{"compound": "PtPd3Ni4", "space_group": "I4/mmm", "method": "DFT-PBEsol", "remark": "without LO-TO splitting", "highest zone-center phonon [cm-1]": 256}
{"compound": "SrCuSF", "space_group": "P4/nmm", "system": "(100) slab, 9.7 Å thick film", "method": "SG4", "calculated smallest direct gap [eV]": 1.566, "measured": "bulk SrCuSF (P4/nmm): band gap 3.1 eV"}
{"compound": "Co₃Al₄ intermetallic", "space_group": "R3̄m", "system": "(101̄1) slab, 3.4 Å thick film", "method": "optB86b-vdW+SOC", "calculated band gap [eV]": 0.00}
{"compound": "In₅CP₄", "space_group": "I4/m", "method": "DFT (LDA)", "density of states within about 0.4 eV of the Fermi level [states/eV per atom]": 0.517}
{"compound": "Ca3Cu2O5", "space_group": "Immm", "method": "WC", "density of states within about 0.2 eV of the Fermi level [states/eV per atom]": 0.228}
{"compound": "lead tin selenide (Pb₅Sn₂Se₇)", "space_group": "C2/m", "system": "(001) slab, 9.5 Å thick film", "method": "DFT (LDA)", "calculated band gap [eV]": 0.43}
{"compound": "CaF2-type CoSi₂", "system": "Pd_Si, site fraction 1/32", "method": "DFT-r2SCAN", "lattice constant a [Å]": 5.330, "mean distance from the doped site to its 4 nearest neighbours [Å]": 2.385, "change in volume per atom [%]": 0.877}
{"compound": "strontium indium arsenide (Sr₂InAs₂)", "space_group": "Cmc2₁", "system": "(100) slab, 4.3 Å thick film", "method": "DFT-PBEsol", "mean distance to the nearest neighbour [Å]": 2.839, "distance between the film's outermost nuclei [Å]": 3.339, "shortest distance between two atoms [Å]": 2.647}
{"compound": "In₂BiSbTe₄", "space_group": "P2/m", "system": "neutral Vac_Sb, pure-element reservoirs, 32-atom supercell", "method": "PBEsol+D3(BJ)", "remark": "doubtful: it includes the strain energy of another functional's geometry", "formation energy [eV]": 0.77}
{"compound": "Hg₂ZnSTe₂", "space_group": "P3m1", "system": "(112̄0) slab, 4.4 Å thick film", "method": "HSEsol", "calculated smallest direct gap [eV]": 2.313}
{"compound": "BaInTeO6", "space_group": "P312", "system": "(11-20) surface, 5.5 Å film", "method": "MS0", "work function [eV]": 7.18}
{"compound": "LaPt₃Al₂ intermetallic", "space_group": "P6/mmm", "method": "DFT-HSE06", "density of states within about 0.4 eV of the Fermi level [states/eV per atom]": 0.297}